DFT results

| crystal | symmetry | system | functional | result | measured |
|---|---|---|---|---|---|
| tetragonal AgCuS2 (silver copper sulfide) | I-42d, no. 122 | - | a learned potential, on a structure that the potential relaxed and DFT didn't | volume by a learned potential, on a structure that it relaxed and DFT didn't 19.39 Å³ per atom; formation energy by a learned potential, on a structure that it relaxed and DFT didn't 0.060 eV per atom; energy above rivals by a learned potential, on a structure that it relaxed and DFT didn't 215 meV per atom | - |
| Hf3B8 | Fmmm | - | r2SCAN | volume 10.5 Å³ per atom | - |
| trigonal MnFe2O6 (manganese iron oxide) | P312, no. 149 | - | r2SCAN | density 5.20 g/cm³; energy above competing phases 19 meV/atom; cohesive energy 4.88 eV/atom | - |
| rhombohedral FeVO3 (iron vanadium oxide) | R-3, no. 148 | - | r2SCAN+U+rVV10 | volume 10.1 Å³ per atom | - |
| ZrC6 | Im-3m | - | PBE | theoretical band gap 0.00 eV | - |
| trigonal CaCd2P2 (calcium cadmium phosphide) | P-3m1, no. 164 | - | PBEsol | net magnetic moment 0.00 μB per atom | - |
| monoclinic Ba2Pb(BO3)2 | C2/m, no. 12 | - | HSE06 | theoretical band gap 3.75 eV | - |
| MoP2 | C2/m | - | r2SCAN | density 5.97 g/cm³; energy above competing phases 35 meV/atom; cohesive energy 4.66 eV/atom; states at Fermi level 0.22 per eV per atom | - |
| Cs2NiSnCl6 | Fm-3m | - | r2SCAN+rVV10 | net magnetic moment 0.00 μB per atom | - |
| orthorhombic UPtGe (uranium platinum germanide) | Pnma, no. 62 | species: ice, start: crystal | PBE | energy given off in reacting with ice 1.34 eV per molecule; mass that the first step takes up from ice 3.1 % | - |
| orthorhombic HfIr2B2 (hafnium iridium boride) | Fddd, no. 70 | - | r2SCAN | net magnetic moment 0.00 μB per atom | - |
| tetragonal LiBaVO4 (lithium barium vanadium oxide) | I-4, no. 82 | - | r2SCAN+rVV10 | volume 15.2 Å³ per atom | - |
| orthorhombic BaCuScS3 (barium copper scandium sulfide) | Cmcm, no. 63 | - | HSE06 | theoretical band gap 1.76 eV | optical gap 2.06 eV (at an unstated temperature, by diffuse reflectance, on a powder) |
| Cr4BeGaSi2 | I4/mcm | - | r2SCAN | volume 12.5 Å³ per atom | - |
| LaSbSiO6 | P-31c | - | r2SCAN | net magnetic moment 0.00 μB per atom | - |
| orthorhombic EuB2O3F2 | Pnc2, no. 30 | - | r2SCAN | density 5.55 g/cm³; energy above competing phases 60 meV/atom; cohesive energy 6.21 eV/atom | - |
| monoclinic GeReO4 | C2/m, no. 12 | - | r2SCAN | density 8.83 g/cm³; energy above competing phases 64 meV/atom; cohesive energy 5.46 eV/atom | - |
| orthorhombic Ag2TiSe3 (silver titanium selenide) | Cmm2, no. 35 | - | HSE06+D3 | formation energy -0.53 eV per atom | - |
| orthorhombic BiCmBr6 | Amm2, no. 38 | - | r2SCAN+rVV10 | formation energy -1.43 eV per atom | - |
| RbNi2Se2 | I4/mmm | - | r2SCAN+rVV10 | volume 20.7 Å³ per atom | - |
| monoclinic C2H4O2SeS | Pc, no. 7 | - | r2SCAN+rVV10 | density 2.50 g/cm³; energy above competing phases 319 meV/atom; cohesive energy 3.95 eV/atom | - |
| cubic KMnFeF6 (potassium manganese iron fluoride) | F-43m, no. 216 | - | r2SCAN+rVV10 | formation energy -2.88 eV per atom | - |
| trigonal TlLu(SeO3)2 | P-3m1, no. 164 | - | r2SCAN | theoretical band gap 3.88 eV | - |
| RbIO3 | R3m | - | HSE06 | theoretical band gap 3.78 eV | optical gap 4.0 eV (at an unstated temperature) |